{"formula": "TaNbMo2(0 1 0) slab", "sg": "Cmm2", "case": "9.2 Å film", "xc": "DFT-PBEsol", "calculated bandgap energy [eV]": 0.00}
{"formula": "UCdO4", "sg": "R-3m", "case": "Ag substituting for Cd, 1 in 4", "xc": "DFT-PBEsol", "substitution energy E_sub [eV]": 2.81}
{"formula": "WMoS2Se2", "sg": "P2/m", "case": "2D sheet, 1 layer", "xc": "HSE06+D3", "calculated Eg^dir [eV]": 2.193, "expt.": "WMoS2Se2 (alloy, P63/mmc): optical gap = 1.74 eV (nanostructure, UV-Vis absorbance)"}
{"formula": "W3MoRu12", "sg": "Pmm2", "case": "neutral Ru vacancy (site 2 of 8), 32-atom cell", "xc": "DFT-PBEsol", "density of states within about 0.4 eV of the Fermi energy [states/eV per atom]": 0.975}